We ran HSE06 on Li2HgAl2S5 (#8) and found that its computed direct band gap is 3.38 eV.
When Cs5As3O10 (#5) is calculated with HSE06, the computed direct band gap is 5.31 eV.
We ran HSE06 on zinc tetracyanonickelate (#132) and found that its computed direct band gap is 5.36 eV.
We ran HSE06 on Mg3ZnTe4 (#156) and found that its computed direct band gap is 1.77 eV and its computed band-gap energy (incl. SOC) is 0.85 eV.
We ran r2SCAN+U on K18Ni10Sn11O40 (#1) and found that its computed direct band gap is 2.76 eV and its computed band-gap energy (incl. SOC) is 2.63 eV.
When NaV2Mo2O8(AsO4) (P-1) is calculated with HSE06, the computed direct band gap is 2.70 eV and the computed band-gap energy (incl. SOC) is 2.68 eV.
When Cs2TcO3F3 (#186) is calculated with HSE06, the computed direct band gap is 4.61 eV.
When Ca5Mn2N6 (Pm) is calculated with HSE06, the computed direct band gap is 1.81 eV.
We ran HSE06 on HgCdP4 (#7) and found that its computed direct band gap is 2.34 eV and its computed band-gap energy (incl. SOC) is 2.02 eV.
We ran HSE06 on zinc telluride (#186) and found that its computed direct band gap is 2.32 eV. Measurements on ZnTe (F-43m) find a band gap of 2.39 eV (2 K).
When GaRh3O6 (#148) is calculated with HSE06, the computed direct band gap is 2.83 eV.
We ran HSE06 on LiSrAs (#187) and found that its computed direct band gap is 1.50 eV and its computed band-gap energy (incl. SOC) is 1.12 eV.